Computed values

| crystal | symmetry | system | theory | remark | result | experimental value |
|---|---|---|---|---|---|---|
| TiMoN | P4/nmm | - | PET-OMat-S (machine-learned potential) | - | softest optical mode frequency at q = 0 (negative if unstable) 134.8 cm-1 | - |
| YZrCu2In2 | P-6m2 | - | PET-MAD-S 1.6 (machine-learned potential) | - | bulk modulus B0 87 GPa | - |
| Na2TeI6 | P-31m | - | r²SCAN+rVV10 | - | cell volume per atom 39.1 Å³/atom | - |
| Ca2AgIn | P4/mmm | - | LDA | doubtful | mean carrier speed at the Fermi energy 5.629 10⁵ m/s | - |
| Au3InBi2 | I4/mmm | - | PBEsol | doubtful | DOS near EF (about ±0.2 eV) 0.465 states/eV per atom | - |
| delafossite AgAlO2 | R-3m | +0.8% biaxial strain in the (10-10) plane | r²SCAN+D4 | - | static dielectric constant 10.1 | - |
| MgZn4Te2Se3 | P1 | - | DD-RSH-CAM | - | calculated VBM–CBM gap 2.76 eV | - |
| Rb2K3AuO2Te | Pmm2 | - | HSE06 | doubtful: it includes the strain energy of another functional's geometry | E_form -1.08 eV/atom | - |
| YNi2Si2 | I4/mmm | +2% biaxial strain parallel to (110) | r2SCAN | - | cell volume per atom 15.1 Å³/atom | unstrained YNi2Si2 (I4/mmm): volume 14.97 Å³/atom (diffraction) |
| Sr4Bi2O | I4/mmm | - | PBEsol | - | E_form -1.54 eV/atom | - |
| Au2TiAl | Fm-3m | - | PET-OMat-S (machine-learned potential) | - | E_form -0.46 eV/atom | - |
| ordered Cd0.5Hg0.25Zn0.25S | R3m | - | HSE06 | - | softest optical mode frequency at q = 0 (negative if unstable) 29.03 cm-1 | - |
| CrB-type ScSi | - | under an applied pressure of 7.5 GPa | HSEsol | - | softest optical mode frequency at q = 0 (negative if unstable) 209.6 cm-1 | - |
| LiFeSn2O6 | R3 | - | HSE06 | not the ground state | net magnetization 0.50 μB/atom | - |
| Fe2AsPTe2 | P-1 | - | HSE06 | - | crystallographic density Dx 7.723 g/cc; mean nearest-neighbour (NN) spacing 2.353 Å; lattice parameter a 6.022 Å; b-axis lattice constant 6.075 Å; lattice parameter c 6.085 Å; average distance d_avg from P to the 3 nearest atoms 2.238 Å | - |
| WPtCuZn | F-43m | - | GAM | - | E_form 0.26 eV/atom | - |
| FeCo2Ga3 | P4/mmm | - | PBEsol | - | cell volume per atom 11.5 Å³/atom | - |
| KHBr2 | R-3m | uniaxial [1-100] strain of -3.6%, laterally clamped | HSE06 | - | softest optical mode frequency at q = 0 (negative if unstable) 53.92 cm-1 | - |
| AgBaIrH6 | F-43m | - | PBEsol+D3(BJ)-ATM | - | directionally averaged hole effective mass (harmonic mean) 0.954 mₑ; C11 83.41 GPa; C12 39.69 GPa; C44 -32.37 GPa | - |
| Pd3PtPb4 | Pm | at the lattice parameters of Pd3PtSn4 | HSE12s+SOC | - | calculated VBM–CBM gap 0.00 eV | - |
| wurtzite MgSe | P6_3mc | - | RS-DDH | - | calculated lowest direct band-gap energy E_dir 4.244 eV | MgSe (zincblende, F-43m): band gap 4.0 eV |
| W2NbRu2Cu | P4mm | - | PBEsol | - | cell volume per atom 14.6 Å³/atom | - |
| TaCu3 | Fm-3m | - | r2SCAN | - | crystallographic density Dx 11.86 g/cc; mean nearest-neighbour (NN) spacing 2.566 Å; lattice parameter a 5.926 Å; mean distance d_avg of the 12 nearest atoms from the Cu site 2.699 Å | - |
| P2O2Se | I4/mmm | - | HSE06 | - | cell volume per atom 12.2 Å³/atom | - |